[LAK] HfN5Zr4 in I4/mmm, no. 139, +1.2% biaxial strain in the (001) plane: DOS within ~0.2 eV of E_F = 0.328 states/eV per atom
[DFT-PBEsol] AlCrHf4N2 in P-6m2, no. 187 (remark: doubtful): calculated band gap E_g = 0.00 eV
[DFT-PBEsol] Ag2BiIn4S4Sb in C222, no. 21: Voigt–Reuss–Hill shear modulus = 14.35 GPa, Young's modulus (Voigt–Reuss–Hill average) = 39.40 GPa, isotropic Poisson ratio (VRH) = 0.373, longitudinal wave speed c_L in a polycrystal = 3.533 km/s, transverse acoustic velocity v_T in polycrystalline form = 1.590 km/s, Debye temperature derived from elastic moduli = 176.5 K
[mTASK] O3PbTe in P21/c, no. 14: m_e* = 0.80 m₀
[DFT (LDA)] Ag2BaS2SeTeV in P1, no. 1: magnetization M = 0.12 μB per atom
[DFT-PBEsol] Ag4LiZn4 in I4/mmm, no. 139: atomic volume = 15.0 A^3/atom
[Stillinger-Weber (force field)] Cd2Se3Te3Zn4 in P3m1, no. 156: atomic volume = 27.1 A^3/atom
[MVS] AuBSe2 in I-42d, no. 122: onset energy of strong light absorption (abs. coeff. 10/μm) = 2.698 eV, spectral reflectance at 589 nm = 29.34 %, refractive index at a wavelength of 589 nm = 3.363, extinction coefficient κ (λ = 589 nm) = 0.032, refractive index at a wavelength of 193 nm = 2.249, extinction coefficient κ (λ = 193 nm) = 1.401
[PET-OMAD-S (machine-learned potential)] Ag2Cd2GaIn in Pm, no. 6, +1.2% biaxial strain in the (001) plane: atomic volume = 19.5 A^3/atom
[DFT-HSE06] HfO4Ti in P-421m, no. 113, +1% biaxial strain in the (001) plane: calculated band gap E_g = 3.86 eV [experiment: HfO4Ti (orthorhombic, Pbcn): optical gap 3.42 eV (nanostructure, nanocrystalline sputtered film, allowed indirect transition, optical transmission)]
[PET-OMAD-S (machine-learned potential)] Pd4AuIn in C2/m: E_form = -0.33 eV/atom
[r2SCAN-L] HgPt4Zn3Zr8 in Immm, no. 71, +3% biaxial strain in the (001) plane: DOS within ~0.4 eV of E_F = 0.854 states/eV per atom
[PET-OMat-S (machine-learned potential)] AgO7ScV2 in C2, no. 5, -0.8% uniaxial strain along [100]: energy relative to the unstrained structure = 0.234 meV per atom, uniaxial stress σ (positive in tension) = -0.651 GPa
[r2SCAN+D3(BJ)] C2H6N10S2 in P-1, no. 2, at 4.5 GPa: calculated direct band gap = 2.106 eV
[HSE06+D3(BJ)] C17H10FN3O2 in P-1, no. 2, at 3 GPa (remark: doubtful: the cell isn't fully relaxed; without LO-TO splitting): highest optical phonon frequency at Γ = 3328 cm-1
[DFT-r2SCAN] Ir4HgGa3 in P4/mmm: atomic volume = 14.8 A^3/atom
[DFT-PBEsol] VAu2 in Cmcm, +2.4% biaxial strain in the (010) plane: cell parameter a = 8.619 Å, unit cell dimension b = 4.707 Å, length of lattice vector c = 4.893 Å, volumetric mass density = 14.88 g/cm^3, mean NN distance = 2.736 Å, distance from gold to the closest atom in its first coordination shell = 2.736 Å [experiment: VAu2 (Cmcm): a = 8.482, b = 4.81, c = 4.684 Å (diffraction, on the paper's own axes)]
[DFT-HSE06] AlFeGa in I4mm, no. 107, at 4 GPa: calculated band gap E_g = 0.96 eV
[DFT-r2SCAN] Cr5Pb in Cmmm: DOS within ~0.2 eV of E_F = 0.604 states/eV per atom
[DFT-r2SCAN] AuCu2GaS4 in Fmm2: atomic volume = 19.1 A^3/atom
[DFT-HSE06] IrMn4Ta5 in P4/mmm, no. 123: atomic volume = 14.5 A^3/atom
[PET-OMat-S (machine-learned potential)] Co3NbZn2 in P4/mmm, no. 123: elastic constant C44 = 77.38 GPa, isotropic Poisson ratio (VRH) = 0.348
[MS2] Al2GaN3 in Imm2, no. 44 (remark: doubtful): m_h* (harmonic average over directions) = 0.648 m₀
[DFT-r2SCAN] GaInN5Sc3 in Imm2, no. 44, -1.5% biaxial strain in the (001) plane: m_e* = 0.36 m₀